formula; symmetry; system; theory; V/N [Å³ per atom]; observed
Ga(OH)3; Cc; non-spin-polarized; r²SCAN+rVV10; 7.1; -
Nb2V2C3; R-3m; -; r2SCAN meta-GGA; 11.2; -
Lu2S3; R-3c; -; HSE06 hybrid DFT; 23.9; -
CsRb2KCl4; I4/mmm; -; r²SCAN+rVV10; 30.1; -
SrAlBO4; P6_3; -; HSE06 hybrid DFT; 11.8; -
SrCaMnN3; Cc; -; r2SCAN meta-GGA; 15.2; -
NaAgFeF6; C2; -; r²SCAN+U; 13.9; -
CoO(OH); Pnma; non-spin-polarized; r²SCAN+U; 7.2; CoO(OH) (P63/mmc): volume 7.77 Å³/atom (diffraction)
Li2MnSiO4; Pm; -; r²SCAN+U; 10.7; Li2MnSiO4 (Pmn21): volume 10.52 Å³/atom (295 K, diffraction)
PO2; C2; -; DFT (PBE); 20.8; -
LuMn5Bi6; C2/m; -; r2SCAN meta-GGA; 25.6; -
NaAl(CO3)2; R-3; -; r2SCAN meta-GGA; 9.7; -
YMn6Ge6; P6/mmm; -; r2SCAN meta-GGA; 14.6; -
Th3SnSe7; Pm; -; r²SCAN+rVV10; 28.3; -
V3AsN; Cmcm; -; r2SCAN meta-GGA; 12.1; -
SrIr3Si2; P6/mmm; -; r2SCAN meta-GGA; 16.8; -
K2NiVCl6; R-3; -; r²SCAN+U; 23.4; -
Li2PdF5; P-1; -; r2SCAN meta-GGA; 11.5; -
Ho3Mg3CuAu2; P-62m; -; r2SCAN meta-GGA; 21.7; -
HfZnP2; P3m1; -; HSE06 hybrid DFT; 19.7; -
Y2Ir7; R-3m; -; r2SCAN meta-GGA; 17.4; -
Cs2NaEuF6; Fm-3m; -; r2SCAN meta-GGA; 18.9; -
HoReB2; Pnma; -; DFT (PBE); 12.6; -
RbLuHfO4; Pnma; -; HSEsol; 14.1; -